DFT results

With r2SCAN, we obtain for cubic Ir7Sn in Fm-3m (lattice fixed to that of Pt7Sn) a Poisson's ratio (Hill average) of 0.252, a longitudinal speed of sound in a polycrystal of 4.668 km/s, a transverse speed of sound in a polycrystal of 2.687 km/s and an elastic Debye temperature of 353.7 K. With HSE06+D3, we obtain for monoclinic C2H6O6 in P21/c (6 GPa) a lattice constant b of 3.097 Å, a lattice constant c of 11.12 Å, a density of 2.151 g/cm³, a mean distance to the nearest neighbour of 1.115 Å, a shortest distance from O to its first shell of neighbours of 1.002 Å and a longest distance from O to its first shell of neighbours of 1.373 Å. Experimentally, C2H6O6 (P21/c) has b = 3.607 Å (298 K, powder X-ray diffraction, on the paper's own axes). Calculations on orthorhombic MgHg2SeTe2 in Immm (lattice fixed to that of MgCd2SeTe2) with WC yield a density of states within about 0.2 eV of the Fermi level of 0.397 states/eV per atom. Calculations on rhombohedral AlB4P3As2 in R3m with PBEsol yield a volume of 14.0 Å³/atom. Calculations on ZnTe in P63mc (+2% biaxial strain in the (0001) plane) with r2SCAN yield a strain normal to the (0001) plane of -1.024 %. Calculations on orthorhombic Sr2Fe3O5 in Cmmm (↑↓↑↓ spin stacking of (001) planes) with SOGGA11 (remark: doubtful: it includes the strain energy of another functional's geometry) yield an energy relative to the ferromagnetic start of 106.2 meV per Fe atom. Calculations on monoclinic CoPtIr2Si4 in Pm with WC yield a density of states within about 0.2 eV of the Fermi level of 0.254 states/eV per atom. Calculations on cubic LiBaSrO6At in F-43m with PET-MAD-S 1.6 (machine-learned potential) (remark: without LO-TO splitting) yield a top optical phonon of 660 cm-1. Calculations on orthorhombic Cs3AuGe4 in Pmmn with r2SCAN yield a lattice constant a of 7.255 Å, a lattice constant b of 13.16 Å, a lattice constant c of 6.160 Å, a density of 5.006 g/cm³ and a mean distance to the nearest neighbour of 2.968 Å. In experiments on it, a = 7.179, b = 12.993, c = 6.122 Å (diffraction, on the paper's own axes). With rVV10, we obtain for C4H6O2Se2 in P-1 a volume of 11.4 Å³/atom. With r2SCAN, we obtain for monoclinic K2PbSnGeS4 in Cm a mean distance from the S site to its first shell of neighbours of 2.827 Å. Calculations on orthorhombic Nb11Ta in Cmmm with r²SCAN+D3(BJ)-ATM yield a volume of 17.8 Å³/atom. Calculations on A-type Y2O3 in P-3m1 with PBEsol yield a mean electron mass of 0.78 m_e. With PBEsol, we obtain for cubic BaSrZrTiO6 in F-43m (+1.5% strain applied along the [001] axis) a calculated band gap of 2.34 eV. With MACE-MPA-0 (machine-learned potential), we obtain for orthorhombic TiSn3O8 in Immm a volume of 12.1 Å³/atom. Calculations on a sheet of PtO2 with PBEsol yield a calculated band gap of 1.71 eV.